Calculated properties

compound, experiment, theory, volume per atom [A^3/atom]
CsCl-type HfPt, volume 16.85 Å³/atom (diffraction), r2SCAN+rVV10, 18.0